DFT results

Q: What does r²SCAN give for CdMg₂S₅Zn₂ [#119]?
A: The V/N is 21.9 Å^3/atom.

Task: estimate the r²SCAN result for BHK₂O₃ [#62].
Answer: V/N 14.2 Å^3/atom

Task: estimate the r2SCAN+rVV10 result for AgBa₈Pt₃ [#166].
Answer: V/N 45.2 Å^3/atom

Q: What does r²SCAN give for Li2O2 [Cmce]?
A: The V/N is 8.5 Å^3/atom.
When Li2O2 (P63/mmc) is measured, the volume is 8.47 Å³/atom (diffraction).

Q: What does r²SCAN give for BaF₆KRh [#216]?
A: The V/N is 15.0 Å^3/atom.

Task: estimate the r²SCAN result for La3O4Te [P4/mmm].
Answer: V/N 21.2 Å^3/atom

Task: estimate the r2SCAN+rVV10 result for Cl₄FFr [#12].
Answer: V/N 33.1 Å^3/atom

Task: estimate the r²SCAN result for Cs₃H₈Hg₂Na [#164].
Answer: V/N 21.2 Å^3/atom

Task: estimate the r²SCAN result for LuCm3V4O16 [C222].
Answer: V/N 13.9 Å^3/atom

Q: What does r2SCAN+rVV10 give for Ge₃La₈PTe₄ [#166]?
A: The V/N is 32.0 Å^3/atom.

Q: What does r²SCAN give for CaCeF6 [Fm-3m]?
A: The V/N is 21.6 Å^3/atom.

Q: What does r²SCAN give for CoIn₆Sr [#123]?
A: The V/N is 25.0 Å^3/atom.

Q: What does r²SCAN give for CeO₄Ra₂ [#55]?
A: The V/N is 19.7 Å^3/atom.

Q: What does r2SCAN+rVV10 give for ClO₄PbRe [#12]?
A: The V/N is 20.9 Å^3/atom.
In experiments on ClO4PbRe (Pmn21), the volume is 17.10 Å³/atom (173 K, diffraction).

Q: What does r2SCAN+rVV10 give for Bi₂HgSn [#59]?
A: The V/N is 29.1 Å^3/atom.

Task: estimate the r²SCAN result for Ca₃Sr₈ [#12].
Answer: V/N 52.8 Å^3/atom

Q: What does r²SCAN give for Sc4RuPd2Sn [R-3m]?
A: The V/N is 18.6 Å^3/atom.

Task: estimate the r²SCAN result for Ti₇V₆ [#166].
Answer: V/N 15.5 Å^3/atom

Task: estimate the r2SCAN+rVV10 result for P₄Sr₅ [#64].
Answer: V/N 27.5 Å^3/atom

Q: What does r2SCAN+rVV10 give for AgInSe₆Sn₂ [#15]?
A: The V/N is 28.6 Å^3/atom.

Task: estimate the r²SCAN result for PtRh₂Sb [#123].
Answer: V/N 15.5 Å^3/atom

Task: estimate the r2SCAN+rVV10 result for CH₆CaCl₃N₃ [#62].
Answer: V/N 15.9 Å^3/atom

Q: What does r²SCAN give for Ni₁₇Sc₂ [#166]?
A: The V/N is 11.8 Å^3/atom.

Task: estimate the r²SCAN result for Sc3NiGa3Si2 [P-62m].
Answer: V/N 16.2 Å^3/atom

Q: What does r2SCAN+U give for Na2CuScF7 [Pnma]?
A: The V/N is 12.5 Å^3/atom.
Experiment gives Na2CuScF7 (Pnma) a volume of 13.31 Å³/atom (diffraction).

Task: estimate the r2SCAN+rVV10 result for PaSc₂Te₆Tl₃ [#12].
Answer: V/N 32.5 Å^3/atom

Task: estimate the r²SCAN result for half-Heusler RhSbZr.
Answer: V/N 20.8 Å^3/atom

Task: estimate the r²SCAN result for CoIrLa₄ [#65].
Answer: V/N 32.2 Å^3/atom

Q: What does r²SCAN give for W3BC [Cmcm]?
A: The V/N is 11.6 Å^3/atom.

Task: estimate the r²SCAN result for As₄Ca₂PdRh₃ [#115].
Answer: V/N 18.3 Å^3/atom

Q: What does r²SCAN give for BaGe₂Mg₄Si [#123]?
A: The V/N is 23.3 Å^3/atom.

Task: estimate the r²SCAN result for CuGaRhSe₄ [#91].
Answer: V/N 20.2 Å^3/atom